First-principles data

| compound | symmetry | system | measured | method | cell volume per atom [A^3/atom] |
|---|---|---|---|---|---|
| hexagonal Cd₂MgS₃ | P6₃mc, no. 186 | biaxially strained by +2% in the (101̄0) plane | - | PET-MAD-S 1.6 (machine-learned potential) | 24.9 |
| hexagonal Nb₅N₆ | P6₃/mcm, no. 193 | biaxially strained by -0.8% in the (101̄0) plane | unstrained Nb5N6 (P63/mcm): volume = 11.02 Å³/atom (diffraction) | MACE-MPA-0 (machine-learned potential) | 11.2 |
| tetragonal barium indium tantalate | P4/mmm, no. 123 | biaxially strained by -1% in the (110) plane | - | PET-OMat-S (machine-learned potential) | 14.7 |
| alpha′-Ag3In | Pm-3m | - | volume = 17.79 Å³/atom (diffraction) | rVV10 | 19.4 |
| Ga4N2PAs | Pm | +0.8% biaxial strain in the (010) plane | - | PET-OMat-S (machine-learned potential) | 16.9 |
| rhombohedral NbCrCSi | R3m, no. 160 | - | - | GGA-PBEsol | 12.2 |
| Ca2RhO4 | Cmce | - | - | GGA-PBEsol | 12.2 |
| Cu3Au-type MnNi₃ | - | - | volume = 11.60 Å³/atom (diffraction) | LDA | 10.3 |
| FeCo2Ni | P4/mmm | - | - | EAM (force field) | 11.2 |
| cubic CuCdAuLa | F4̄3m, no. 216 | - | - | GGA-PBEsol | 21.0 |
| Sc3InN4 | R-3m | - | - | WC | 11.6 |
| Pd2GeSi | P21/m | +1.5% biaxial strain in the (010) plane | - | SevenNet-l3i5 (machine-learned potential) | 16.0 |